rev-vdW-DF2 gives an atomically thin sheet of ordered Hf₀.₅Zr₀.₅S₁.₂₅Te₀.₇₅ (Pm) (1 layer thick) a calculated band gap of 0.00 eV.
hybrid DFT (HSE06) predicts that a (001) thin film of Pd₆NiAl₂ (film thickness ca. 12 Å, Miller indices {110} in the underlying tetragonal lattice, Ga substitution at the outermost Al positions) has a calculated band gap of 0.00 eV.
DFT-PBEsol gives the (110) ScIrCoSn surface (F4̄3m) (6.7 Å thick) a calculated band gap of 0.00 eV.
hybrid DFT (HSE06) predicts that the (111) Ti₆Ga₂O surface (Fm3̄m) (9.3 Å thick) has a calculated band gap of 0.00 eV.
TM gives a (010) thin film of Pt₂B (ca. 8 Å thick, outermost platinum exchanged for nickel) a calculated band gap of 0.00 eV.
LDA (VWN) gives tungsten digermanide (WGe₂) (Fmmm) a calculated band gap of 0.00 eV.
hybrid DFT (HSE06) gives the (001) AgS₂ surface (Pa3̄) (6.1 Å thick) a calculated band gap of 0.00 eV.
HSEsol gives an atomically thin sheet of HfSeTe (Cm) (2-layer slab) a calculated band gap of 0.32 eV.
HSE03+SOC predicts that Rh₂Pt (P3̄m1) has a calculated band gap of 0.00 eV.
DFT (r2SCAN) predicts that the (110) CaMg₂Ir surface (Cmcm) (11.7 Å thick) has a calculated band gap of 0.00 eV.
r2SCAN0 gives LiBa₃SrBi₃O₁₂ (R3̄m) a calculated band gap of 3.00 eV.
vdW-DF2 predicts that a (110) thin film of La₃Ag₂Zn (t_film ≈ 11 Å, surface ∥ parent {110}_cubic, outermost La → Y) has a calculated band gap of 0.00 eV.
DFT (r2SCAN) predicts that Y3Zn2Ag (P-3m1) has a calculated band gap of 0.00 eV.
v2-sregTM gives Ag₂RhI₆ (R3̄) a calculated band gap of 0.00 eV.
hybrid DFT (HSE06) gives the (10-10) surface of Pd2Bi (P-62m) (6.7 Å film) a calculated band gap of 0.00 eV. As measured, bulk Pd2Bi (B8_1, P63/mmc) has a band gap of 0 eV (a metal, no gap).
hybrid DFT (HSE06) predicts that HfTiZnN (Cmcm) has a calculated band gap of 0.00 eV.
hybrid DFT (HSE06) predicts that an atomically thin sheet of Ti₂ZrMoTe₈ (P2/m) (2-layer slab) (remark: not the ground state) has a calculated band gap of 0.00 eV.
r2SCAN+SOC gives the (100) SrAg₃Ga surface (I4mm) (4.7 Å thick) a calculated band gap of 0.00 eV.
hybrid DFT (HSE06) gives Ga₃PAsSb (Cmc2₁) a calculated band gap of 1.03 eV.
hybrid DFT (HSE06) gives the (110) SrLaAgIn surface (F4̄3m) (5.5 Å thick) a calculated band gap of 0.00 eV.
v2-sregTM predicts that the (010) surface of GdSn2 (Cmcm) (8.1 Å film) has a calculated band gap of 0.00 eV.
hybrid DFT (HSE06) gives Sr₂CaV₂O₇ (Amm2) a calculated band gap of 0.00 eV.
HISS predicts that the (010) surface of In2Ga2STe5 (Cm) (8.3 Å film) has a calculated band gap of 2.35 eV.
HSE12s gives Y₆PtZn₅ (Cmmm) a calculated band gap of 0.00 eV.
DD-r2SCANH gives selenium trioxide (SeO₃) (R3̄c) a calculated band gap of 2.14 eV.
HISS+SOC gives the (112̄0) Cs₂SiH₆ surface (P3̄m1) (8.6 Å thick) a calculated band gap of 3.02 eV.
hybrid DFT (HSE06) gives the (101̄0) Ta₂Co₃Si surface (P6₃/mmc) (12.5 Å thick) a calculated band gap of 0.00 eV.
MS1 gives Fe2S3N (Pm) a calculated band gap of 0.00 eV.
HSE06+D3(BJ) gives an atomically thin sheet of HfSSe (C2/m) (1 layer thick) a calculated band gap of 1.43 eV.
DFT (LDA) predicts that Sr3IrN3 (P63/m) has a calculated band gap of 0.00 eV.
DFT-PBEsol gives a (110) film of GdCu2In (about 9 Å thick, with Lu for the outermost Gd) a calculated band gap of 0.00 eV.
DFT (LDA) gives the (100) Ti₂In₅ surface (P4/mbm) (5.0 Å thick) a calculated band gap of 0.00 eV. In the lab, bulk Ti2In5 (P4/mbm) shows a band gap of 0 eV (metallic, no gap).